Compound	Case	expt.	Functional	Density of states N(E) averaged over approximately E$_{F}$ ± 0.2 eV [states/eV per atom]	⟨v$_{F}$⟩ [10⁵ m/s]	Free-carrier plasma energy averaged over all directions [eV]	Direction-averaged resistivity scaling figure of merit (ρ$_{0λ}$) [10⁻¹⁶ Ω m²]
bcc V	under an applied pressure of 16 GPa	V (Im-3m) at ambient pressure: plasma energy 4.9 eV (295 K, Drude fit)	DFT-PBEsol	1.578	4.440	9.088	3.146